Simulation summary

| Compound | Symmetry | Functional | Remark | Calculated band gap [eV] | observed |
|---|---|---|---|---|---|
| Ag2HgSiS4 | I-42m | an optimally tuned hybrid with spin-orbit coupling | - | 1.83 | - |
| NbIBr3 | Immm | HSE06 | - | 1.71 | - |
| alpha-PbSnF4 | P4/nmm | HSE06 | - | 4.24 | PbSnF4 (fluorite, Fm-3m): band gap 3.5 eV (quenched to room temperature) |
| CaTi2O5 | Pbam | HSE06 | - | 4.29 | - |
| Y4Zr3O12 | P1 | HSE06 | - | 5.99 | - |
| Tl3Cu3Ta2S8 | C2 | r²SCAN | - | 2.07 | - |
| Ba4BiFeO8 | Cmmm | r²SCAN | - | 1.00 | - |
| Dy2MgZrO6 | P21/c | HSE06 | 4f levels left out | 6.15 | - |
| tetragonal BaO2 | - | r²SCAN | - | 2.71 | - |
| GaTaO4 | Pnc2 | HSE06 | - | 5.11 | GaTaO4 (P2/c): band gap 4.61 eV (powder, diffuse reflectance) |
| NiSi15(CN2)8N16 | P1 | r²SCAN | - | 0.28 | - |
| LiHfON | I41md | HSE06 | - | 3.75 | - |